compound; symmetry; system; measured; theory; remark; result
SbOBr; P4/nmm; neutral Sb vacancy, 24-atom cell; -; PBE+D3(BJ); -; "average outward relaxation of the first-neighbor shell around the defect 0.225 Å; displacement d_max of the most displaced host atom 0.229 Å"
BaSrZrTiO6; I-4; Y substituting for Zr, 1 in 4; -; GGA-PBEsol; -; "cell parameter a 5.737 Å; cell length c 8.179 Å; mean dopant-site bond length (CN = 6) 2.200 Å; ΔV/V (per-atom volumes) 1.717 %"
beta-brass (CuZn); -; -; -; revPBE; -; D(E) averaged from about 0.4 eV below to about 0.4 eV above EF 0.245 states/eV per atom
FeNiB2; Pmn21, No. 31; (010) face, film thickness 5.1 Å; -; revPBE; doubtful: it includes the strain energy of another functional's geometry; specific surface energy 2.4 J/m^2
hexagonal diamond Si; -; (11-20) face, 7.7 Å thick hydrogen-passivated film; -; PBE0@PBE; -; electron affinity (EA) 2.6 eV
GaN; -; (10-10) face, film thickness 5.6 Å; bulk GaN (wurtzite, P63mc): band gap = 3.4 eV (at Γ); PBE0@PBE; -; calculated E_gap 3.6 eV
BN; F-43m; C substituting for N, 1 in 27; -; SevenNet-l3i5 (machine-learned potential); -; ΔE_sub 3.2 eV
ordered Mg0.5Hg0.5S; R3m, No. 160; substitutional lithium on the magnesium site, substituted fraction x = 1/7; -; PET-OMat-S (machine-learned potential); -; ΔE_sub 1.3 eV
WGeSi; I4mm, No. 107; (110) face, film thickness 9.3 Å; -; revPBE; -; D(E) averaged from about 0.2 eV below to about 0.2 eV above EF 0.599 states/eV per atom
LiYHfZr; P3m1, No. 156; -; -; GGA-PBE; -; enthalpy of formation 0.2 eV/atom
CsYHgSe3; Cmcm, No. 63; (110) face, film thickness 8.1 Å; -; GGA-PBEsol; -; IP 5.3 eV
Ga2AlAsSb2; Imm2, No. 44; (010) face, film thickness 4.2 Å; -; GGA-PBEsol; -; electron affinity (EA) 3.9 eV
B2NP; R3m, No. 160; (11-20) face, film thickness 8.7 Å; -; HSE; -; calculated direct gap Eg,dir 1.942 eV
ordered Zr0.25Ti0.75Si2; Amm2, No. 38; neutral titanium vacancy (site 1 of 2), 36-atom host supercell; -; GGA-PBEsol; -; "average outward relaxation of the first-neighbor shell around the defect -0.096 Å; displacement d_max of the most displaced host atom 0.174 Å"
Pb6Te2SSe3; Cm; -; -; revTPSS; -; cell volume per atom 31 Å3/atom
rock-salt YAs; -; neutral yttrium vacancy, 32-atom host supercell; -; GGA-PBEsol; -; D(E) averaged from about 0.4 eV below to about 0.4 eV above EF 0.277 states/eV per atom
3R-CuInO2; -; -; volume = 13.60 Å³/atom (diffraction); PET-OMat-S+D3(BJ) (machine-learned potential); -; cell volume per atom 14 Å3/atom
ordered Hf0.5Zr0.5O2; P21/m, No. 11; (001) face, film thickness 7.1 Å; -; GGA-PBEsol; doubtful: the cells may differ in a second way, such as a distortion that only some of them made, so their differences needn't come from the stated change; "mean NN distance 2.004 Å; separation of the film's two opposite outermost atomic planes 5.669 Å; smallest interatomic separation 1.978 Å"
ordered Zr0.25Hf0.25Ti0.5O2; P-1, No. 2; -; -; GGA-PBE; -; "density ρ 5.808 g cm⁻³; mean NN distance 1.987 Å; cell parameter a 4.782 Å; cell length b 5.662 Å; cell length c 5.677 Å; mean Ti–neighbor distance (6 nearest neighbors) 1.993 Å"
LiRhAl2; Fm-3m, No. 225; substitutional germanium on the aluminum site, substituted fraction x = 1/16; -; vdW-DF-cx; -; D(E) averaged from about 0.4 eV below to about 0.4 eV above EF 0.360 states/eV per atom
VSiC2; R3m, No. 160; substitutional scandium on the vanadium site, substituted fraction x = 1/7; -; GGA-PBE; doubtful: it includes the strain energy of another functional's geometry; ΔE_sub -0.6 eV
AgTlI2; I4/mcm, No. 140; -; -; GGA-PBEsol; -; calculated E_gap 1.2 eV
ordered Hf0.75Zr0.25N; Pm-3m, No. 221; substitutional oxygen on the nitrogen site (next to 4 Hf and 2 Zr), substituted fraction x = 1/16; -; SevenNet-0 (machine-learned potential); -; ΔE_sub -1.0 eV
Ti2Ni2GeSi; P21/m; -; -; GGA-PBE; -; mean Ge–neighbor distance (9 nearest neighbors) 2.536 Å